Computed values

Crystal  Space group  Case  Method  Remark  Result  observed
Cd₄Te₃Se  P4̄3m, no. 215  -  PBEsol  -  directionally averaged hole effective mass (harmonic mean) 0.130 m_e; largest normal-mode wavenumber at the simulation cell's Brillouin-zone center 166.8 cm⁻¹; mixing energy relative to CdSe and CdTe in the F4̄3m structure 9.902 meV per atom  -
PdTeSe  P2₁/m, no. 11  neutral Se self-interstitial (Seᵢ), 48-atom cell, chemical potentials of the pure elements  PET-OMat-S (machine-learned potential)  -  defect formation energy 1.47 eV  -
Mo₃N₂  R3̄c, no. 167  (101̄1)-oriented surface, 6.2 Å thin film  HSE03  -  density of electronic states g(E) within roughly 0.2 eV on either side of the Fermi level 0.506 states/eV per atom  -
CoPd  P6̄m2, no. 187  Ni incorporated on the Pd sublattice (NiPd) (site 1 of 2), 25% Ni doping  WC  -  density of electronic states g(E) within roughly 0.4 eV on either side of the Fermi level 1.095 states/eV per atom; spin polarization around the Fermi energy -60.25 %; total spin magnetic moment of the cell 8.596 μB; largest atomic spin magnetic moment 1.897 μB  -
AgCu₃  Imma, no. 74  (0 0 1)-oriented surface, 7.4 Å thin film  HSE06  doubtful: it includes the strain energy of another functional's geometry  surface energy per unit area 0.95 J/m^2  -
hafnium trisulphide  P2₁/m, no. 11  -  HISS  -  theoretical width of the largest electronic gap close to EF 2.376 eV; theoretical occupied-unoccupied gap 2.376 eV  band gap 2.45 eV (monoclinic P2_1/m, single crystal, UV-VIS absorption)
Sc₃Pd₂  R3̄, no. 148  neutral Pd vacancy (VPd), 30-atom host supercell, Sc-rich regime  PET-OMAD-S (machine-learned potential)  -  defect formation energy 0.59 eV  -
Ti₆Ge₂Si  P31m, no. 157  -  LDA  -  density of electronic states g(E) within roughly 0.4 eV on either side of the Fermi level 0.763 states/eV per atom  -
Fe₂PdCo₆  C2/m, no. 12  -  PET-OMat-S (machine-learned potential)  -  E_form 0.03 eV per atom  -
Ge₂BiGaTe₅  R3m, no. 160  neutral Bi vacancy (VBi), 36-atom cell, chemical potentials of the pure elements  vdW-DF  doubtful: it includes the strain energy of another functional's geometry  defect formation energy 0.74 eV  -
Rh₂Ga₅  P1̄, no. 2  neutral Ga on the Rh site (GaRh), 28-site supercell  mBEEF  -  density of electronic states g(E) within roughly 0.4 eV on either side of the Fermi level 0.275 states/eV per atom  -
Ge₃Si₂C₃  Fmm2, no. 42  neutral Ge on the Si site (GeSi), 64-atom cell, chemical potentials of the pure elements  HSE06  -  defect formation energy 0.85 eV  -
Sc₂Hf₂N₃  C2/m, no. 12  (0 0 1)-oriented surface, 10.8 Å thin film  r2SCAN+SOC  -  density of electronic states g(E) within roughly 0.2 eV on either side of the Fermi level 0.386 states/eV per atom  -
Hf₂ZrTiO₈  P4̄2m, no. 111  Nb incorporated on the Ti sublattice (NbTi), substituted fraction x = 1/4  HSE06  -  theoretical width of the largest electronic gap close to EF 3.255 eV; theoretical occupied-unoccupied gap 1.856 eV; total spin magnetic moment of the cell 1 μB; largest atomic spin magnetic moment 0.552 μB  -
Rb₃As₂  C2/c, no. 15  -  MACE-MPA-0 (machine-learned potential)  -  lowest q = 0 optical phonon frequency ν_opt (minus sign if imaginary) 42.57 cm⁻¹  -
Cd₅SSeTe₃  Cm, no. 8  (0 1 0)-oriented surface, 8.9 Å thin film  TM  -  E_vac − E_VBM 5.55 eV  -
copper aluminum telluride  P3m1, no. 156  -  HSE06  -  theoretical band-gap energy 0.20 eV  CuAlTe2 (I-42d): band gap 2.06 eV (approximate)
Pd₂Cu₇  P3̄1m, no. 162  (112̄0)-oriented surface, 6.8 Å thin film  r2SCAN+SOC  doubtful: it includes the strain energy of another functional's geometry  surface energy per unit area 1.72 J/m^2  -
Ga₂SSe₂  I4₁md, no. 109  Ge incorporated on the Ga sublattice (GeGa), substituted fraction x = 1/12  PBEsol+D3(BJ)  -  theoretical width of the largest electronic gap close to EF 0.701 eV; theoretical occupied-unoccupied gap 0.000 eV  -
Pd₂AgZn  Fm3̄m, no. 225  Fe incorporated on the Pd sublattice (FePd), substituted fraction x = 1/16  HSE06  -  substitution energy E_sub 1.51 eV  -
Cu₇BiO₁₂  Im3̄, no. 204  neutral C interstitial (Cᵢ), 40-site supercell  r2SCAN+D3(BJ)  -  density of electronic states g(E) within roughly 0.4 eV on either side of the Fermi level 0.357 states/eV per atom  -
Co₅Ni₃Ag₂  P3m1, no. 156  -  PET-OMat-S (machine-learned potential)  -  bulk modulus K 162 GPa  -
Nb₃Al₂C  P4₁32, no. 213  F incorporated on the C sublattice (FC), substituted fraction x = 1/4  PET-MAD-S 1.6 (machine-learned potential)  -  substitution energy E_sub -1.36 eV  -
CoSb₂O₃Br₂  P1̄, no. 2  -  HISS  not the ground state  theoretical band-gap energy 3.90 eV  -
La₃Ag₂Al₇  R3̄m, no. 166  neutral Al on the Ag site (AlAg), 48-site supercell  r2SCAN  -  mean radial displacement of the defect's first coordination shell (positive outward) 0.011 Å; largest atomic shift in the host crystal 0.023 Å  -
Ga₄Se₃S  Pmc2₁, no. 26  neutral Ga vacancy (VGa) (site 2 of 4), 32-site supercell  GAM  doubtful: the moment doesn't fit the electron count, so bands are partly filled on this k-mesh  total spin magnetic moment of the cell 0.630 μB; largest atomic spin magnetic moment 0.136 μB  -
Hf3Zr3NbN8  R-3m  neutral Hf interstitial, 30-atom cell, from the pure elements  SOGGA  doubtful: it includes the strain energy of another functional's geometry  defect formation energy -3.95 eV  -
AgHS  C2/m, no. 12  neutral H self-interstitial (Hᵢ), 24-site supercell  MVS  -  theoretical width of the largest electronic gap close to EF 1.031 eV; theoretical occupied-unoccupied gap 0.000 eV  -
WMoSiGe₃  Cm, no. 8  -  PBEsol  -  θD from elastic constants 533.3 K  -
TaIr  Pmma, no. 51  -  r2SCAN  -  density of electronic states g(E) within roughly 0.4 eV on either side of the Fermi level 0.729 states/eV per atom  -
CaPtSi  P2₁3, no. 198  (0 0 1)-oriented surface, 9.5 Å thin film  SevenNet-0 (machine-learned potential)  -  surface energy per unit area 0.97 J/m^2  -
indium sesquioxide  R3̄, no. 148  (112̄0)-oriented surface, 11.1 Å thin film  HSE06  -  E_vac − E_VBM 7.69 eV  In2O3 (Ia-3): ionisation energy 8.15 eV